First-principles data

formula & symmetry & system & method & result & observed \\
\hline
MnP-type NiSi & - & biaxial ε∥ = +3%, (001) plane & DFT (r2SCAN) & V/N 12.3 Å^3/atom & unstrained NiSi (Pnma): volume = 12.15 Å³/atom (diffraction) \\
tetragonal GaLiS2 & P-4m2 & - & PBEsol+SOC & electron band mass 0.24 m0 & - \\
rhombohedral ordered Ga0.2Al0.8N & R3m & under 2 GPa & DFT (r2SCAN) & change in cell volume -0.935 % & - \\
cubic AgMgPdZr & F-43m & - & DFT-PBEsol & B0 119 GPa & - \\
monoclinic AlBN2 & Cm & biaxial ε∥ = -1.5%, (001) plane & r2SCAN+rVV10 & strain energy 7.590 meV/atom; mean in-plane stress σ∥ (positive = tensile) -8.893 GPa & - \\
monoclinic Ag5Pt & P2/m & - & MS1 & V/N 16.5 Å^3/atom & - \\
Sb2Ti4O11 & C2/m & - & hybrid DFT (HSE06) & average distance d_avg from Sb to the 5 nearest atoms 2.272 Å & - \\
orthorhombic O4Sr2Zr & Pbam & - & DFT (r2SCAN) & lowest zone-center optical phonon frequency (negative if imaginary) 77.72 1/cm; orientation-averaged phonon thermal conductivity at 300 K 6.579 W/(m K); isotopically pure lattice thermal conductivity κ_pure at 300 K, averaged over x, y and z 6.607 W/(m K) & - \\